C5HN7 (P21/c): calculated and measured properties

### Volume
| source | value | notes |
|---|---|---|
| r2SCAN+rVV10 | 12.82 Å³/atom | calculated |
| lab | 13.26 Å³/atom | 100 K, diffraction |